- Ca<sub>3</sub>LaRh<sub>2</sub> (C2/m): r2SCAN meta-GGA V/N 26.8 A^3/atom
- Ca6ScS8 (Fm-3m): r2SCAN meta-GGA V/N 24.0 A^3/atom
- Sc2ZrAgN (P4/mmm): r2SCAN meta-GGA V/N 17.4 A^3/atom
- burpalite (Na<sub>2</sub>CaZrSi<sub>2</sub>O<sub>7</sub>F<sub>2</sub>): r2SCAN meta-GGA V/N 12.8 A^3/atom; vs measured: volume 12.78 Å³/atom (diffraction)
- CrZrS<sub>2</sub>Br<sub>2</sub> (Pmm2): r2SCAN+rVV10 V/N 23.4 A^3/atom
- NiCrAsO<sub>6</sub> (P4<sub>2</sub>nm): r2SCAN+U V/N 9.3 A^3/atom
- Rb<sub>2</sub>MnIr<sub>3</sub>O<sub>12</sub> (R-3m): r2SCAN meta-GGA V/N 13.8 A^3/atom
- ordered Sr<sub>0.75</sub>Ca<sub>0.25</sub>Pd<sub>2</sub> (R3m): r2SCAN meta-GGA V/N 19.9 A^3/atom
- Ti<sub>2</sub>Mn<sub>2</sub>Ir<sub>2</sub>GaGe (P-4m2): r2SCAN meta-GGA V/N 14.4 A^3/atom
- Li<sub>3</sub>Sr<sub>2</sub>IrO<sub>6</sub> (P-1): r2SCAN meta-GGA V/N 12.5 A^3/atom
- Ni<sub>7</sub>GaSi<sub>2</sub> (I4/mmm): r2SCAN meta-GGA V/N 11.7 A^3/atom
- BaPdScSe<sub>3</sub> (Pnma): r2SCAN+rVV10 V/N 24.8 A^3/atom